crystal; symmetry; system; measured; theory; remark; result
trigonal Zn3Hg3Se4Te2; P3m1, #156; -4.5% [0001] uniaxial strain, lateral dimensions fixed; -; DFT-r2SCAN; -; "energy relative to the unstrained structure 17.56 meV per atom; tension-positive uniaxial stress -4.435 GPa"
tetragonal AuSrP; I-4m2, #119; -; -; DFT-HSE06; without LO-TO splitting; ω_max(Γ) 323 cm⁻¹
hexagonal GaNiTi4N2; P-6m2, #187; under uniaxial strain of -1% in the [1-100] direction; -; LAK; -; mean density of states in a window of roughly ±0.2 eV centred on E_F 0.618 states/eV per atom
cubic UKCsBr6; F-43m, #216; -; -; DFT-HSE06; doubtful; calculated band gap 0.00 eV
CaMgSb; I4/mmm; -3% uniaxial strain along [001], other dimensions held; -; optB88-vdW; -; calculated band gap 0.00 eV
monoclinic silicon(IV) oxide; P2_1/c, #14; -3% equibiaxial strain in (001); unstrained SiO2 (P3121): volume = 12.58 Å³/atom (diffraction); BKS (force field); doubtful; average volume per atom 14.0 A^3/atom
tetragonal Al6ScMg; P4/mmm, #123; (001) in-plane biaxial strain of +1%, no out-of-plane cell relaxation; -; PET-OMAD-S (machine-learned potential); -; "energy relative to the unstrained structure 1.651 meV per atom; average in-plane stress (tensile positive) 1.525 GPa"
tetragonal Mn3BeTe4; P-4m2, #115; under uniaxial strain of +2.25% in the [110] direction; -; DFT-r2SCAN; -; average transverse strain -0.849 %
CuMnO2; P-1; +1% uniaxial strain along [100]; -; DFT-r2SCAN; doubtful; calculated band gap 0.82 eV
tetragonal Fe4Ge; I4/m, #87; ↑↑↓; -; DFT-PBEsol; -; "mean density of states in a window of roughly ±0.4 eV centred on E_F 1.397 states/eV per atom; spin polarization near the Fermi level -6.23 %; highest spin magnetic moment among all atomic sites 1.820 μB; total energy with respect to the ferromagnetically initialised state 214.5 meV per Fe atom"
CsCl-type AlPd; -; at the lattice parameters of PdGa; -; DFT-r2SCAN; -; "mean density of states in a window of roughly ±0.2 eV centred on E_F 0.305 states/eV per atom; avg. Fermi velocity v_F 10.28 10⁵ m/s; Voigt–Reuss–Hill shear modulus 53.55 GPa; VRH-averaged elastic modulus E 143.7 GPa; elastic stiffness constant C11 188.7 GPa; elastic stiffness constant C12 132.8 GPa"
monoclinic C6FI2N3O6; C2, #5; +2% [001] uniaxial strain, lateral dimensions fixed; -; HSE06+D3; -; "calculated minimum direct energy gap 3.274 eV; energy relative to the unstrained structure 0.043 meV per atom; tension-positive uniaxial stress 0.414 GPa"
tetragonal SnPt2Ca5; I4/mcm, #140; -; -; DFT-r2SCAN; -; average volume per atom 27.6 A^3/atom
YAuTe2; P-3m1; -; -; PET-OMat-S+D3(BJ) (machine-learned potential); -; lowest optical-branch frequency at the BZ center (negative for an imaginary mode) 47.61 cm⁻¹
Mn3Si; Pm-3m; on the lattice of Mn3Ge; unstrained Mn3Si (DO3, Fm-3m): ordered moment = 1.72 μB (for Mn, B site); r2SCAN+rVV10; -; "mean density of states in a window of roughly ±0.2 eV centred on E_F 0.641 states/eV per atom; avg. Fermi velocity v_F 2.686 10⁵ m/s; spin polarization near the Fermi level -50.83 %; highest spin magnetic moment among all atomic sites 3.175 μB"
orthorhombic CoMn5; Amm2, #38; -; -; MEAM (force field); -; "Voigt–Reuss–Hill shear modulus 39.65 GPa; VRH-averaged elastic modulus E 109.2 GPa; Poisson's ratio (Hill) 0.377; longitudinal sound velocity v_l (polycrystalline) 5.124 km s⁻¹; transverse acoustic velocity v_T in polycrystalline form 2.279 km s⁻¹; Debye temperature from elastic constants 333.6 K"
rhombohedral NdNaO2; R-3m, #166; -; -; DFT-PBEsol; -; "mean density of states in a window of roughly ±0.2 eV centred on E_F 1.071 states/eV per atom; avg. Fermi velocity v_F 0.908 10⁵ m/s; spin polarization near the Fermi level 100 %; highest spin magnetic moment among all atomic sites 2.840 μB"
Hf3Nb2C4; C2/m; -; -; DFT-PBEsol; -; calculated band gap 0.00 eV
Mn4CuGaC2; P-6m2; -; -; DFT-r2SCAN; -; net spin moment 1.29 μB/atom
LaAu4In3; P4/mmm; -; -; DFT-PBEsol; -; mean density of states in a window of roughly ±0.2 eV centred on E_F 0.492 states/eV per atom
rhombohedral Ni2AgIO6; R3, #146; -; -; GAM; "not the ground state; doubtful"; net spin moment 0.00 μB/atom
monoclinic Mn4SrBaO6; C2/m, #12; -; -; PET-OMat-S (machine-learned potential); "doubtful: it relaxed to a cell whose proportions differ from the given one's by over 8%; without LO-TO splitting"; ω_max(Γ) 478 cm⁻¹
tetragonal ReW8; I4/mmm, #139; -; -; PET-OMat-S (machine-learned potential); without LO-TO splitting; ω_max(Γ) 200 cm⁻¹
monoclinic disilver carbonate; -; +1.5% [100] uniaxial strain, lateral dimensions fixed; unstrained Ag2CO3 (monoclinic, P21/m): band gap = 2.5 eV; DFT-HSE06; -; calculated band gap 1.91 eV